PBEsol predicts that ZrCo6Ge3Si3 (P-6m2) has a V/N of 12.3 Å3/atom. GFN1-xTB (tight binding) predicts that SnSiGe2 (R3m) (+0.8% isotropic strain within the (0001) plane) has a V/N of 25.6 Å3/atom. HSE06@PBE predicts that disodium phosphate (Na2HPO4) (P21) (+0.5% [010] uniaxial strain) has a calculated lowest direct bandgap of 6.882 eV. Experimentally, unstrained GaP (F-43m) has a volume of 20.24 Å³/atom (diffraction). PBEsol predicts that wurtzite GaP (P63mc) (+1% biaxial strain in the (0001) plane) has a V/N of 20.8 Å3/atom.